Task: estimate the PET-MAD-S 1.6 (machine-learned potential) result for CsTlIBr (P4/mmm).
Answer: volume 47.8 Å³/atom

Task: estimate the PBEsol result for CuBS2 (R3m).
Answer: volume 14.3 Å³/atom

Q: What does LDA give for Au2NiAg (F-43m)?
A: The volume is 15.0 Å³/atom.

Q: What does rev-vdW-DF2 give for SnHfO3 (R-3) (-1.5% biaxial strain in the (0001) plane)?
A: The volume is 17.0 Å³/atom.

Q: What does PBEsol give for HfCoSi (F-43m)?
A: The volume is 15.6 Å³/atom.

Q: What does LDA give for tungsten trisulphide (WS3) (P-42_1m)?
A: The volume is 28.0 Å³/atom.

Q: What does GFN1-xTB (tight binding) give for WZ indium(III) arsenide?
A: The volume is 28.1 Å³/atom.
In experiments on InAs (F-43m), the volume is 27.79 Å³/atom (diffraction).

Task: estimate the PBEsol result for ordered GaP0.875As0.125 (R3) (ε_biax = +2% in the (0001) plane).
Answer: volume 19.2 Å³/atom